Relaxed structures from a DFT study of interstitial Cu in MgAl2O4 (Fd-3m)

They can include metastable forms and reference structures, such as a clean host or a free molecule. Learned potentials proposed many of the starting structures, and made any amorphous part.

A periodic cell (Al24CuMg12O48, charge -1), relaxed in r2SCAN with forces of up to 0.13 eV/Å left:
85
Lattice="-8.0847 -4.0424 4.0424 -4.0424 4.0424 8.0847 -4.0424 8.0847 -4.0424" pbc="T T T"
Al -4.021 6.042 -2.098
O -5.909 6.114 -1.994
O -5.841 7.862 -0.256
O -4.088 6.137 -0.188
Al -2.078 1.923 -0.085
O -9.928 3.996 -0.062
Al -5.992 6.002 -0.053
Al -8.025 4.066 0.013
O -3.969 1.865 0.101
O -6.113 4.107 0.098
O -7.897 5.953 0.115
Mg -11.128 5.124 0.957
Mg -7.099 1.013 1.088
Mg -6.381 9.037 1.054
O -2.049 1.797 1.739
Al -1.989 -0.071 1.908
O -3.917 0.065 1.902
O -10.214 1.919 1.895
O -7.906 4.147 1.932
O -6.018 5.836 1.876
O -12.177 3.902 2.037
Al -5.979 3.983 2.033
Al -7.963 6.073 2.01
O -8.284 -0.125 2.121
Al -3.935 1.953 2.073
O -9.954 6.226 2.093
O -5.904 2.075 2.212
O -4.1 3.863 2.152
O -7.548 7.86 2.183
Mg -9.145 3.082 2.979
Mg -5.068 7.055 3.038
Mg -5.067 -0.931 3.142
O -3.297 2.215 3.824
O -9.967 7.989 3.837
O -8.309 -1.975 3.88
O -10.131 -0.164 3.879
Al -12.075 4.018 3.931
O -8.18 6.151 3.915
Al -8.301 -0.06 4.034
O -5.902 3.843 3.968
Al -10.091 6.093 3.993
Al -7.994 8.087 3.964
O -6.535 -0.058 4.111
O -8.168 1.901 4.145
Al -6.301 1.975 4.092
Al -3.935 3.967 4.086
O -10.239 4.19 4.122
O -12.062 5.975 4.114
O -7.928 9.991 4.093
O -6.075 8.233 4.191
Mg -11.134 9.133 4.946
Mg -11.162 0.98 5.048
Cu -4.527 1.009 5.048
Mg -7.1 4.971 5.03
O -12.116 4.21 5.899
O -10.232 5.988 5.906
O -7.975 8.177 5.876
Al -6.363 0.015 6.029
O -8.243 0.072 5.973
O -3.899 4.145 5.977
Al -6.094 8.063 6.027
Al -8.326 2.025 6.089
O -6.566 1.959 6.097
Al -10.194 4.085 6.062
O -6.016 6.132 6.12
Al -12.069 6.164 6.076
O -10.159 2.186 6.184
O -8.335 3.967 6.153
O -12.163 8.053 6.19
O -13.918 6.312 6.259
Mg -5.084 2.918 6.944
Mg -9.059 7.054 7.031
Mg -9.364 -1.089 7.128
O -8.328 2.18 8.002
O -10.089 3.979 7.973
O -12.167 6.217 8.006
Al -8.14 4.032 8.071
O -6.226 4.05 8.091
Al -14.095 6.105 8.106
O -12.051 1.895 8.222
Al -10.176 2.091 8.153
O -10.129 0.265 8.276
Al -12.169 2.006 10.108
O -10.253 1.993 10.074
Al -10.06 0.099 10.154
